Calculated properties

| compound | space group | system | functional | remark | result | expt. |
|---|---|---|---|---|---|---|
| α-quartz silicon(IV) oxide | - | - | WC | - | energy relative to the P41212 structure 3.61 meV/atom | - |
| monoclinic InGa3AlN5 | Cm | [100] axis strained uniaxially by +1% | DFT-PBE | - | lattice constant a 10.95 Å; lattice constant b 3.254 Å; lattice constant c 8.014 Å; density 5.655 g/cm³; mean distance to the nearest neighbour 1.964 Å; shortest distance from N to its first shell of neighbours 1.894 Å | - |
| PtNi2PdGe2Si2 | Pm | - | PET-OMat-S (machine-learned potential) | - | lowest optical phonon at the zone centre (negative if imaginary) 95.62 cm⁻¹ | - |
| hexagonal zirconium(III) chloride | P6_3/mcm | biaxial ε∥ = -0.8%, (0001) plane | r²SCAN+D3(BJ) | doubtful: the k-points may have missed a band edge, or a crossing of bands | density of states within about 0.2 eV of the Fermi level 0.066 states/eV per atom | - |
| rhombohedral InGaS3 | R-3 | - | r²SCAN+D3(BJ) | - | calculated band gap 1.11 eV | InGaS3 (P61): band gap = 2.73 eV (imaging spectroscopic ellipsometry) |
| 2H-tungsten(IV) selenide | - | biaxial ε∥ = +2%, (0001) plane | PBE+D3(BJ) | - | lattice constant a 3.346 Å; lattice constant c 12.69 Å; density 9.221 g/cm³; mean distance to the nearest neighbour 2.549 Å; shortest distance from Se to its first shell of neighbours 2.549 Å; longest distance from Se to its first shell of neighbours 2.549 Å | unstrained WSe2 (2H hexagonal, P63/mmc): a = 3.282, c = 12.96 Å (quoted from earlier work); unstrained WSe2 (2H, P63/mmc): density = 9.35 g/cm³ |
| Ti2S3Se | - | sheet | DFT (LDA) | - | ionization energy 6.31 eV | - |
| rhombohedral TiCu | R-3m | - | r²SCAN+rVV10 | - | density of states within about 0.2 eV of the Fermi level 1.191 states/eV per atom | - |
| orthorhombic MgCoF4 | Cmmm | - | PBE+U | - | largest spin moment on one atom 2.708 μB | - |
| monoclinic silver(I) tellurite | C2/m | - | HSE06@PBE | - | calculated band gap 2.45 eV | - |
| cubic AuInFe4Se8 | F-43m | - | MACE-MPA-0 (machine-learned potential) | - | shear modulus (Hill average) 16.55 GPa; Young's modulus (Hill average) 43.63 GPa; elastic constant C11 53.97 GPa; elastic constant C12 32.93 GPa; elastic constant C44 22.43 GPa | - |
| orthorhombic KLaHf2O6 | Pmm2 | - | DFT (r2SCAN) | doubtful | hole mass (harmonic mean over directions) 2.056 m_e | - |
| orthorhombic W2MoSi6 | C222 | biaxial ε∥ = +1%, (001) plane | DFT (r2SCAN) | - | volume 13.5 Å³/atom | - |
| 4H-SiC | P63mc | started as P63mc | DFT-PBEsol | - | calculated smallest direct gap 3.234 eV | SiC (3C, F-43m): smallest direct gap = 6.0 eV (298 K) |
| Sb2SeTe2 | - | sheet, +2% uniaxial strain along a shortest lattice vector | DFT-PBEsol | - | mean electron effective mass 0.10 m_e | - |
| orthorhombic BeSnCTe | I2_12_12_1 | under 4.5 GPa | DFT (r2SCAN) | - | volume 18.4 Å³/atom | - |